First-principles data

crystal & space group & system & theory & remark & result & observed \\
\hline
La2Au & Pnma & Cu substituting for Au, 1 in 8 & r2SCAN & - & lattice parameter a 7.464 Å; unit-cell edge length b 5.171 Å; cell parameter along the c axis 9.430 Å; avg. dopant–NN distance (7 neighbors) 3.104 Å; volumetric strain based on volume per atom -0.880 % & - \\
Al$_2$Ga$_4$N$_5$P & Cm, monoclinic & $\mathrm{C_{P}}$, substituted fraction x = 1/6 & SevenNet-l3i5 (machine-learned potential) & - & substitution energy -0.6 eV & - \\
infinite-layer CuO$_2$Sr & P4/mmm, tetragonal & $\mathrm{Al_{Cu}}$, dopant: Al, 25% & PBEsol+D3(BJ) & doubtful: the average over energy may be far from the value at the Fermi level itself, and can even change the other way & average DOS within approximately ±0.4 eV of the Fermi level 0.128 states/eV per atom & - \\
Cu3PSe4 & Pmn21 & Hf substituting for Cu (site 1 of 2), 1 in 12 & vdW-DF & - & computed maximum gap around the Fermi energy 0.359 eV; computed energy separation between the highest filled and lowest empty states 0.000 eV & undoped Cu3PSe4 (Pmn21): band gap 1.35 eV (optical band gap) \\
Ag$_2$HgSSe$_3$Sn & Cm, monoclinic & - & r2SCAN+D3(BJ)-ATM & - & computed energy separation between the highest filled and lowest empty states 0.075 eV & - \\
delafossite CoO$_2$Pt & - & $\mathrm{Re_{Pt}}$, substituted fraction x = 1/7 & r2SCAN & - & lattice parameter a 2.820 Å; cell parameter along the c axis 17.86 Å; avg. dopant–NN distance (2 neighbors) 1.985 Å; volumetric strain based on volume per atom 0.209 % & - \\
Ag$_5$Al(10-10) & P-62m, hexagonal & film 12.8 angstroms in thickness & HSEsol & doubtful & work function 4.2 eV & - \\
MgSSeZn(11-20) & R3m, rhombohedral & film 6.0 angstroms in thickness & PBEsol & - & surface energy per unit area 0.6 J/m^2 & - \\
ZnHfN2 & R-3m & (11-20) surface, 13.2 Å film & r2SCAN & - & surface energy per unit area 1.4 J/m^2 & - \\
Ca2Nb2O7 & Fd-3m & Te substituting for Ca, 1 in 8 & mTASK & - & total magnetic moment per cell 2 μ_B; maximum atom-resolved spin moment 1.027 μ_B & - \\
Ca6AuAg & I4/mmm & neutral H interstitial, 32-atom cell & PBEsol & doubtful: it relaxed to a cell whose proportions differ from the given one's by over 8% & average DOS within approximately ±0.4 eV of the Fermi level 0.862 states/eV per atom & - \\
CuNiZr$_2$(010) & P2$_1$/m, monoclinic & film 4.1 angstroms in thickness & HSE06 & - & average DOS within approximately ±0.2 eV of the Fermi level 0.447 states/eV per atom & - \\
Cu$_{11}$In$_9$ & P2/m, monoclinic & - & BLYP & - & average DOS within approximately ±0.4 eV of the Fermi level 0.258 states/eV per atom & - \\
CaO$_6$RaSbSc & F-43m, cubic & - & PET-MAD-S 1.6 (machine-learned potential) & doubtful: the cell and its end members may not have kept one structure & formation energy referenced to the Fm-3m phases of Ra$_2$ScSbO$_6$ and Ca$_2$ScSbO$_6$ 23.46 meV per atom & - \\
magnesium metagermanate ilmenite & - & $\mathrm{S_{O}}$, dopant: S, 16.7% & r2SCAN+D3(BJ) & - & computed maximum gap around the Fermi energy 3.790 eV; computed energy separation between the highest filled and lowest empty states 3.790 eV & undoped MgGeO3 (Pbca): optical gap 5.68 eV (polycrystal, 295 K, diffuse reflectance) \\
Co3RhCu4Al8 & Imm2 & - & LDA & - & average DOS within approximately ±0.4 eV of the Fermi level 0.153 states/eV per atom & - \\